[HSE06] orthorhombic Cu3Si (tricopper silicide) (Pmm2, orthorhombic): near-Fermi-level density of states (DOS, window half-width ≈ 0.2 eV) = 0.214 states/eV per atom, average Fermi velocity = 11.00 10⁵ m/s
[r2SCAN] tetragonal MgNbSb (P4/nmm, tetragonal): near-Fermi-level density of states (DOS, window half-width ≈ 0.2 eV) = 0.671 states/eV per atom, directionally averaged bare plasma frequency = 1.678 eV, in-plane Drude plasma frequency = 1.895 eV, c-axis Drude plasma frequency = 1.124 eV, ρ_0λ averaged over transport directions = 33.85 10⁻¹⁶ Ω m², ab-plane ρ × λ = 28.51 10⁻¹⁶ Ω m²
[LDA] trigonal Zr2SSeTe2 (P3m1, trigonal), uniaxial [11-20] strain of +1.6%: near-Fermi-level density of states (DOS, window half-width ≈ 0.2 eV) = 0.434 states/eV per atom
[PBEsol] LuCuSi (P63mc), +3% biaxial strain in the (0001) plane: near-Fermi-level density of states (DOS, window half-width ≈ 0.2 eV) = 0.171 states/eV per atom, E_strain = 19.91 meV/atom, average in-plane normal stress (+ tensile, − compressive) = 6.268 GPa
[rev-vdW-DF2] tetragonal CdZn2WAs4 (I-42m, tetragonal): near-Fermi-level density of states (DOS, window half-width ≈ 0.2 eV) = 0.210 states/eV per atom
[HSE12s] tetragonal YFe2GeSi (I4mm, tetragonal) (remark: doubtful: the cell isn't fully relaxed): near-Fermi-level density of states (DOS, window half-width ≈ 0.2 eV) = 0.471 states/eV per atom, spin polarization near E_F = -56.01 %, maximum site-projected spin moment = 3.257 Bohr magnetons
[TM] TiSn (P63/mmc): near-Fermi-level density of states (DOS, window half-width ≈ 0.2 eV) = 0.706 states/eV per atom, average Fermi velocity = 2.812 10⁵ m/s
[LDA] Sc2IrCo (Fm-3m): near-Fermi-level density of states (DOS, window half-width ≈ 0.2 eV) = 0.411 states/eV per atom, average Fermi velocity = 3.960 10⁵ m/s, maximum site-projected spin moment = 0.000 Bohr magnetons
[LDA] tetragonal MgCuZnCdSe4 (I-4, tetragonal), 6 GPa: near-Fermi-level density of states (DOS, window half-width ≈ 0.2 eV) = 0.508 states/eV per atom
[PBEsol] orthorhombic Co4AlIn2Ge (Pmmm, orthorhombic): near-Fermi-level density of states (DOS, window half-width ≈ 0.2 eV) = 0.506 states/eV per atom, spin polarization near E_F = 30.92 %, maximum site-projected spin moment = 0.626 Bohr magnetons
[mBEEF] Ti3Ga (Pm-3n): near-Fermi-level density of states (DOS, window half-width ≈ 0.2 eV) = 1.159 states/eV per atom
[PBEsol] CdMoF6 (R-3), on the lattice of ZnMoF6: near-Fermi-level density of states (DOS, window half-width ≈ 0.2 eV) = 0.893 states/eV per atom, spin polarization near E_F = 100 %, maximum site-projected spin moment = 1.224 Bohr magnetons
[r2SCAN+rVV10] CoPt3Al4 (R3), at 6 GPa: near-Fermi-level density of states (DOS, window half-width ≈ 0.2 eV) = 0.565 states/eV per atom
[rSCAN] PtCd2 (Cmcm), on the lattice of PtAg2: near-Fermi-level density of states (DOS, window half-width ≈ 0.2 eV) = 0.294 states/eV per atom
[LDA] trigonal NbMoSSe3 (P3m1, trigonal): near-Fermi-level density of states (DOS, window half-width ≈ 0.2 eV) = 0.472 states/eV per atom
[r2SCAN] CaPdGa2Sn (I4mm), on the lattice of CaPdGa2Ge: near-Fermi-level density of states (DOS, window half-width ≈ 0.2 eV) = 0.305 states/eV per atom
[HLE17] hexagonal MoCoSi (P-62m, hexagonal), in the unit cell of TiCoSi (remark: doubtful: the average over energy may be far from the value at the Fermi level itself, and can even change the other way): near-Fermi-level density of states (DOS, window half-width ≈ 0.2 eV) = 1.204 states/eV per atom
[WC] orthorhombic Mg2IrCuN2 (Pmmm, orthorhombic): near-Fermi-level density of states (DOS, window half-width ≈ 0.2 eV) = 0.285 states/eV per atom
[PBEsol] tetragonal Zr6WPt (I4/mmm, tetragonal), 3 GPa: near-Fermi-level density of states (DOS, window half-width ≈ 0.2 eV) = 1.053 states/eV per atom
[r2SCAN] orthorhombic TiVB4 (Immm, orthorhombic): near-Fermi-level density of states (DOS, window half-width ≈ 0.2 eV) = 0.297 states/eV per atom, directionally averaged bare plasma frequency = 5.401 eV, ρ_0λ averaged over transport directions = 9.906 10⁻¹⁶ Ω m²
[optB88-vdW] tetragonal MgTiRu2 (P4/mmm, tetragonal): near-Fermi-level density of states (DOS, window half-width ≈ 0.2 eV) = 0.925 states/eV per atom, average Fermi velocity = 3.953 10⁵ m/s
[LDA] hexagonal PdNi5 (P-6m2, hexagonal): near-Fermi-level density of states (DOS, window half-width ≈ 0.2 eV) = 1.982 states/eV per atom, spin polarization near E_F = -80.50 %, maximum site-projected spin moment = 0.643 Bohr magnetons
[PBEsol] orthorhombic Nb7Cr (Cmmm, orthorhombic): near-Fermi-level density of states (DOS, window half-width ≈ 0.2 eV) = 1.310 states/eV per atom, modulus of rigidity (Hill average) = 21.15 GPa, VRH Young's modulus = 61.16 GPa, Poisson's ratio (Voigt–Reuss–Hill average) = 0.446, polycrystalline longitudinal sound velocity = 4.977 km/s, shear sound speed (polycrystalline) = 1.558 km/s
[HSE06] L10 ZnPt: near-Fermi-level density of states (DOS, window half-width ≈ 0.2 eV) = 0.188 states/eV per atom, average Fermi velocity = 12.30 10⁵ m/s
[HISS+SOC] trigonal As3AlN3P (P3m1, trigonal): near-Fermi-level density of states (DOS, window half-width ≈ 0.2 eV) = 0.180 states/eV per atom
[LDA] Y3ZrSn2 (P-4m2), on the lattice of Sc3ZrSn2: near-Fermi-level density of states (DOS, window half-width ≈ 0.2 eV) = 0.781 states/eV per atom
[PBEsol] Sc4PdNi2Cu (R-3m), +3% shear strain between [0001] and [1-100]: near-Fermi-level density of states (DOS, window half-width ≈ 0.2 eV) = 0.665 states/eV per atom, E_strain = 2.225 meV/atom, shear stress = 1.456 GPa
[r2SCAN] orthorhombic TiNb2Pt (Ama2, orthorhombic): near-Fermi-level density of states (DOS, window half-width ≈ 0.2 eV) = 0.628 states/eV per atom
[SCAN] cubic WN (tungsten mononitride) (Pm-3m, cubic): near-Fermi-level density of states (DOS, window half-width ≈ 0.2 eV) = 0.249 states/eV per atom
[PBEsol] Rh (P63/mmc), -1% biaxial strain in the (0001) plane: near-Fermi-level density of states (DOS, window half-width ≈ 0.2 eV) = 1.410 states/eV per atom, average Fermi velocity = 4.346 10⁵ m/s, directionally averaged bare plasma frequency = 8.480 eV, in-plane Drude plasma frequency = 8.440 eV, c-axis Drude plasma frequency = 8.560 eV, ρ_0λ averaged over transport directions = 3.888 10⁻¹⁶ Ω m²; vs observed: Rh (Fm-3m): product of resistivity and mean free path = 4.5 10⁻¹⁶ Ω m² (film, by Fuchs' model, Fuchs-Sondheimer fit of resistivity against thickness); unstrained Rh (Fm-3m): plasma energy = 4.16 eV (from infrared Drude fit, optical), plasma energy = 5.19 eV (from infrared Drude fit, optical)
[WC] CsNaHgF6 (P312): near-Fermi-level density of states (DOS, window half-width ≈ 0.2 eV) = 1.208 states/eV per atom
[PBEsol] hafnium tin carbide MAX phase: near-Fermi-level density of states (DOS, window half-width ≈ 0.2 eV) = 0.365 states/eV per atom